DFT results

[PBE] cubic potassium hexabromoplatinate(IV) (Fm-3m), (111)-oriented surface, film thickness 6.1 Å: calculated minimum direct energy gap = 1.622 eV
[LDA] α-GeSe (Pnma), sheet, 4 layers: calculated minimum direct energy gap = 0.799 eV; vs measured: GeSe (Pnma): smallest direct gap = 1.52 eV (nanostructure, 4 layers, diffuse reflectance)